DFT results

Crystal & Space group & System & lab value & Theory & Remark & Result \\
\hline
TiMoN2 & P-6m2 & - & - & MACE-MPA-0 (machine-learned potential) & - & stiffness matrix element C44 86.12 GPa \\
Hf3ZrSSe7 & Cm & atomically thin sheet, 1 layer & - & HSE06@PBE & - & electron affinity χ 4.7 eV \\
corundum-type In2O3 & R-3c & (0001) surface plane, 9.7 Å film & In2O3 (Ia-3): ionisation energy = 8.15 eV & PBEsol+D3 & - & ionization potential 6.9 eV \\
eta-TiNi3 & P63/mmc & - & a = 5.106, c = 8.307 Å (eta, hexagonal) & PBE & - & lattice constant a 5.105 Å; c lattice constant 8.326 Å; calculated density 7.915 g/cc; nearest-neighbor distance averaged over all atoms 2.517 Å; closest atom–atom distance 2.474 Å \\
dhcp Al & - & neutral monovacancy (site 1 of 2), 48-atom cell & - & PBEsol+D3(BJ) & doubtful & D(E) averaged from about 0.4 eV below to about 0.4 eV above EF 0.424 states/eV per atom \\
Pd4Se & P-421c & (001) surface plane, 11.3 Å film & - & PBE & doubtful: it includes the strain energy of another functional's geometry & surface energy γ 1.0 J m⁻² \\
moganite (SiO2) & - & N dopant on an O site (site 2 of 3), 4.17% N & undoped SiO2 (phase not stated): band gap = 9.0 eV (300 K) & HSE06@PBE & - & calculated largest gap near EF 3.645 eV; calculated HOMO-LUMO energy gap ΔEHL 2.883 eV; total magnetic moment per cell 1 Bohr magnetons; largest atomic spin magnetic moment 0.285 Bohr magnetons \\
InSb-I & - & (110) surface plane, 11.5 Å film & electron affinity = 4.59 eV (single crystal, (110) face, photoelectric threshold minus gap) & r2SCAN & - & electron affinity χ 3.9 eV \\
AlGa5Te5Se & - & atomically thin sheet & - & r2SCAN & - & ionization potential 5.4 eV \\
TiNiSi2 & Pmn21 & (100) surface, 9.5 Å film & - & LDA & - & surface energy γ 1.8 J m⁻² \\
perovskite BaZrS3 & Pnma & Cl substituting for S (4-fold site), 4.17% Cl & undoped BaZrS3 (Pnma): band gap = 1.92 eV (single crystal, 295 K, band-to-band photoluminescence) & HSE06 & - & calculated largest gap near EF 1.137 eV; calculated HOMO-LUMO energy gap ΔEHL 0.000 eV; total magnetic moment per cell 1 Bohr magnetons; largest atomic spin magnetic moment 0.170 Bohr magnetons \\
hexagonal CdS & - & (11-20) surface plane, 4.2 Å film & CdS (P63mc): ionisation energy = 7.21 eV & PBE & - & ionization potential 6.2 eV \\